Computed values

Formula  Space group  System  experiment  Theory  Volume [Å³/atom]
tantalum arsenide (TaAs)  #109  -1% uniaxial strain along [100]  -  DFT-r2SCAN  17.3
Cu7Si2  #164  -  -  PET-OMat-S (machine-learned potential)  12.0
Pb2Hf2ZrO8  #12  at 15 GPa  -  PET-OMat-S (machine-learned potential)  14.2
Co3RuNi4Si4  Cc  -  -  DFT-r2SCAN  10.9
V3PbC  Cmcm  -  -  OFR2  14.1
Ga5ScN6  #25  -  -  DFT-PBEsol  11.8
Ni3AgSn2Sb  #8  at 8 GPa  -  WC  16.2
KCdCO3F  #187  -  volume = 14.44 Å³/atom (293 K, diffraction)  SevenNet-0+D3(BJ) (machine-learned potential)  14.2
Rh3Pt4  #71  +1.2% uniaxial strain along [001]  -  DFT-r2SCAN  14.7
Mg5VO6  #12  -  -  DFT-PBEsol  9.4
TiCuAl2  #123  -  -  DFT-r2SCAN  14.4
NbAu3Zn2  P4/mmm  -  -  DFT-PBEsol  15.9